DFT results

With GGA-PBEsol, we obtain for the Cd_Ga defect in MgSc2Ga2 (#127) (dopant: Cd, 25%) (remark: doubtful) a c-axis lattice parameter of 3.661 Å and a volumetric strain based on volume per atom of 3.216 %. Measurements on GaS (beta-GaS, hexagonal layered, P63/mmc) find a band gap of 2.44 eV (few layers, 10.3 nm, spectroscopic imaging ellipsometry). With GGA-PBE, we obtain for an atomically thin sheet of hexagonal GaS (1 layer thick) a computed band gap of 2.6 eV. Calculations on a (100) surface slab of VO2 (t ≈ 11 Å, outermost O atoms replaced with S) with GGA-PBEsol yield a density of electronic states g(E) within roughly 0.2 eV on either side of the Fermi level of 0.487 states/eV per atom, an electron spin polarization in an energy window around EF of 69.96 % and a highest spin magnetic moment among all atomic sites of 1.233 μ_B. Calculations on an atomically thin sheet of NbSnPtSe2S4 with PET-MAD-S 1.6 (machine-learned potential) yield an E_form of -0.6 eV/atom. With GGA-PBEsol, we obtain for the (100) facet of Ga2AlPAs2 (#119) (t_film = 7.9 Å) a computed band gap of 1.0 eV. With GGA-PBEsol, we obtain for the (010) facet of InGaAlP3 (#8) (t_film = 3.9 Å) an ionisation energy of 5.7 eV. With RPBE, we obtain for a (001) surface slab of W (t ≈ 8 Å, outermost W atoms replaced with Mo) a WF of 4.1 eV. With r²SCAN, we obtain for the Sb_Pb defect in orthorhombic PbCl2 (dopant: Sb, 12.5%) a total magnetic moment per cell of 0.999 μ_B and a highest spin magnetic moment among all atomic sites of 0.364 μ_B. Calculations on F substituting for O in O3-NaCrO2 (R-3m) (1 in 14) with GGA-PBEsol (remark: not the ground state) yield a computed largest energy gap near the Fermi level of 0.846 eV and a computed E_LUMO − E_HOMO of 0.245 eV. Experiment gives Bi2Te3 (R-3m) a volume of 33.87 Å³/atom (diffraction). With SevenNet-0+D3(BJ) (machine-learned potential), we obtain for Bi2Te3 (#166) a V/N of 33 Å³ per atom. With DFT-LDA, we obtain for the (11-20) surface of InBP2 (P3m1) (7.2 Å film) an E_vac − E_CBM of 4.4 eV. With optB88-vdW, we obtain for the (100) facet of ordered Hf0.5Zr0.5O2 (#119) (t_film = 4.0 Å) an ionisation energy of 7.4 eV.